DFT results

At the r2SCAN level, CuPt4Ni3 (I4/mmm) shows an atomic volume of 13.2 Å³ per atom.
At the r2SCAN+rVV10 level, LaRuGe (P4/nmm) shows an atomic volume of 21.8 Å³ per atom.
At the rigid-ion Morse (force field) level, wadsleyite (Mg2SiO4) (Imma) shows an atomic volume of 9.9 Å³ per atom. When it is measured, the volume is 9.61 Å³/atom (diffraction).
At the MS-B86bl level, ScGeIO6 (P312) (remark: doubtful: the cell's symmetry or starting geometry may have kept it from a lower structure) shows an atomic volume of 13.5 Å³ per atom.